Within r²SCAN+rVV10, La$_6$WO$_{12}$ [R$\bar{3}$] is found to have a max. AOFM for longitudinal acoustic waves of 1.92 10⁻¹⁵ s³/kg, a maximum Brillouin figure of merit n⁷p²/(ρv) of 79.7 10⁻⁹ m² s/kg, a pressure coefficient of the mean refractive index of 2.24 10⁻³ per GPa and a largest stress-optical coefficient of 7.02 per TPa.
Within r²SCAN+rVV10, BaInAs(110) [P4/nmm] is found to have a workfunction of 3.7 eV.
Within r2SCAN, Sr4IrO6 [R-3c] is found to have a crystal density of 6.51 g/cc, an energy relative to competing phases of -22 meV atom⁻¹ and a cohesive energy per atom of 5.35 eV atom⁻¹.
Sc6Se2S3 [C2/m] was studied in PBEsol, where its cell volume per atom equals 19 Å^3/atom.
Within r2SCAN, FePd$_5$ [Cmmm] is found to have a second-highest principal plasma energy divided by the highest of 0.92, a solar absorptance α$_s$ (flat surface) of 28 %, a visible light transmittance of a film 200 nm thick of 0.00 %, a −ε′/ε″ (555 nm) of 0.67, a reflectance (555 nm) of 69 % and a reflectance contrast between polarisations at 555 nm of 3 points.
Within r²SCANh, PrLuO3 [Pnma] is found to have an ε(0) of 25.
TlCoTe$_2$ [P$\bar{3}$m1] was studied in r²SCAN+rVV10, where its formation energy per atom equals -0.2 eV atom⁻¹.
Within r²SCAN+U, Co$_6$(P$_3$O$_{10}$)(P$_2$O$_7$)$_2$ [P2$_1$/m] (remark: the magnetic order is undecided) is found to have a magnetization M of 0.0 μB/atom.
CrTi2O5 [P-1] was studied in r²SCAN+U, where its shear modulus equals 93 GPa and its Young's modulus E equals 242 GPa.
GeTeS [P2$_1$/c] was studied in r²SCAN+D4, where its aa component of the lattice thermal conductivity tensor at room temperature (BTE with r2SCAN force constants) equals 1.05 W m-1 K-1, its κ$_L$ along b at room temperature (r2SCAN, phonon BTE) equals 1.89 W m-1 K-1, its lattice contribution to the c-axis thermal conductivity at room temperature from Boltzmann transport theory at the r2SCAN level equals 2.94 W m-1 K-1, its four-phonon scattering fraction for heat-carrying modes at room temperature from the Boltzmann transport equation with r2SCAN equals 11.0 %, its r2SCAN BTE mean free path Λ$_{50}$ at 50% thermal conductivity accumulation at room temperature equals 30.9 nm and its isotopically pure average lattice thermal conductivity at room temperature (r2SCAN, BTE) equals 2.01 W m-1 K-1.
Within a fit to the RPA's screening (on r²SCAN's bands), beta-HgCrO$_4$ is found to have a range-separation parameter μ of 1.29 Å⁻¹.
c-BP was studied in HSE06, where its κ$_L$ along the highest-κ$_L$ direction (BTE, HSE06, 300 K) equals 555.52 W m-1 K-1 and its κ$_L$ enhancement of the isotopically pure crystal over natural abundance at room temperature in HSE06 equals 13.19 %.
HfO$_2$ [Pbcn] (temperature: 300) was studied in r2SCAN, where its lattice contribution to the c-axis thermal conductivity at room temperature from Boltzmann transport theory at the r2SCAN level equals 15.19 W m-1 K-1. In experiments on HfO2 (phase not stated), the thermal conductivity is 1.1 W/(m K) (298 K).
Within strained cells' levels (r²SCAN, without spin-orbit coupling), CuIn$_5$Te$_8$ [P$\bar{4}$2m] is found to have a DP constant for holes of 1.4 eV.
Within r2SCAN, LaAg$_{10}$Al$_2$ [Fmmm] is found to have a bulk modulus B$_0$ of 94 GPa.
GeS [Cmcm] was studied in r²SCAN+rVV10, where its cell volume per atom equals 20 Å^3/atom. Measurements on GeS (Pnma) find a volume of 20.48 Å³/atom (diffraction).
Within phonons alone in PBEsol, with the spins held in order, at 300 K, Fe$_8$Ir [I4/mmm] is found to have an electron MFP for e-ph scattering ℓ$_e$-ph(300 K) of 7.5 nm and a phonon contribution to the electrical resistivity at room temperature of 11.14 μΩ cm.
Ca6ZrO8 [Fm-3m] was studied in HSE06, where its κ$_L$ along the highest-κ$_L$ direction (BTE, HSE06, 300 K) equals 6.89 W m-1 K-1.
Within AMSET without the carriers' screening of phonons (r²SCAN's bands fitted to HSE06's, with spin-orbit coupling), Sc$_2$GeTe$_4$ [C2/m] is found to have a POP share of the total electron scattering rate at room temperature (pure crystal) of 98 %, a thermoelectric power factor (PF) anisotropy ratio, best/worst axis, with electron doping optimised for the best axis (AMSET, T = 300 K) of 1.1, an AMSET power factor at room temperature and optimal electron doping along the most favourable axis of 18.1 μW/(cm K²), an electrical conductivity at an electron concentration of 10¹⁹ cm⁻³ and 300 K (AMSET) of 119 S/cm and an electron mobility at n = 10¹⁹ cm⁻³ and 300 K (AMSET) of 74 cm²/Vs.
Within PBEsol+U+V (U and V by linear response), Magnéli phase V$_5$O$_9$ (element: V) is found to have a highest PBEsol+U+V on-site magnetic moment of 1.51 μB.
Within r2SCAN, Cu2CdSiTeS3 [Cm] is found to have a crystal density of 4.83 g/cc, an energy relative to competing phases of 58 meV atom⁻¹ and a cohesive energy per atom of 3.58 eV atom⁻¹.
Within r²SCAN+rVV10, S [P3$_2$21] is found to have a Fröhlich polaron coupling constant α$_e$ of conduction-band electrons of 0.040, a large electron polaron binding energy of 1.03 meV, an electron large-polaron effective mass of 0.630 m₀, a Fröhlich polaron coupling constant α$_h$ of valence-band holes of 0.060, a large-polaron binding energy E$_p$ (holes) of 1.5 meV and a m$_{pol}$* (large hole polaron) of 1.475 m₀.
Sr$_4$As$_2$O [I4/mmm] was studied in AMSET without the carriers' screening of phonons (r²SCAN's bands fitted to HSE06's, with spin-orbit coupling), where its p-type carrier mobility at 600 K computed with AMSET equals 4 cm²/Vs, its AMSET power factor S²σ at optimal hole doping at 600 K equals 3.4 μW/(cm K²), its Seebeck coefficient calculated with AMSET at 600 K and a hole concentration of 10¹⁹ cm⁻³ equals 416 uV/K, its figure of merit zT at 600 K and optimal hole doping, using an assumed value of κ$_l$ equals 0.18, its μ$_h$ (AMSET, 600 K, second-best axis) equals 5 cm²/Vs and its polar optical phonon scattering rate of holes in the pure crystal at 600 K equals 441.3 per ps.
Within r2SCAN, tetragonal TlInTe$_2$ (remark: without LO-TO splitting) is found to have a highest phonon wavenumber at q = 0 (without LO–TO splitting) of 186 cm^-1.
Cu$_2$CdGeSe$_2$S$_2$ [Pmn2$_1$] was studied in HSE06, where its theoretical bandgap equals 1.4 eV.
Within HSE06, Ca$_4$Al$_2$Si$_2$O$_{11}$ [C2] is found to have a largest principal value of the lattice thermal conductivity tensor at room temperature (HSE06) of 3.74 W m-1 K-1.
Within r2SCAN, YTa$_2$Al$_4$ [I4/mmm] is found to have a r2SCAN-calculated λ × mean-squared phonon energy of 155 meV² and a logarithmic average phonon frequency ω$_{log}$ of 19.0 meV.
ScCrO3 [Pnma] was studied in r²SCAN+U, where its bulk modulus B$_0$ equals 217 GPa.
The (11-26) surface of Pd3C [R-3c] was studied in r2SCAN, where its workfunction equals 4.7 eV.
CuAlSeS [Cc] was studied in HSE06, where its cell volume per atom equals 20 Å^3/atom.
Within HSE06, with r²SCAN's spin-orbit correction and a shift set by hand, RuPSe [P2$_1$/c] (wavelength: 850, thickness: 800, diameter: 10, bias: 2.8, gap: HSE06, bands: hse06, shift: -0.29) (remark: with an input set by hand) is found to have a theoretical photodiode E$_g$ of 0.53 eV.
Within a photodiode's simulation (drift-diffusion, with HSE06's gap and AMSET on r²SCAN's bands), Pb2WO5 [P21/c] is found to have a photodetector bandwidth of 0.28 GHz, a bandwidth × quantum efficiency of 0.28 GHz, a saturation current density J$_{sat}$ of 34.5 A/cm² and a quantum efficiency at a wavelength of 248 nm of 100 %.